Computed values

When zinc-blende BN (-3% uniaxial strain along [110], other dimensions held) is calculated with GW (G0W0@PBE), the calculated direct band gap is 10.60 eV. As measured, BN (hexagonal (layered), P63/mmc) has a smallest direct gap of 6.42 eV (film, 300 K, photocurrent excitation spectroscopy).
When zinc-blende BP (at 5 GPa) is calculated with PBE0, the calculated direct band gap is 5.093 eV. Experimentally, BP (F-43m) has a smallest direct gap of 4.25 eV (film, photo- and electroreflectance).
When GaBP2 (space group R3m, No. 160) is calculated with PBE0@PBE, the calculated direct band gap is 2.749 eV.
We ran HSE06@PBE on spinel ZnGa2O4 (space group Fd-3m) and found that its calculated direct band gap is 4.450 eV.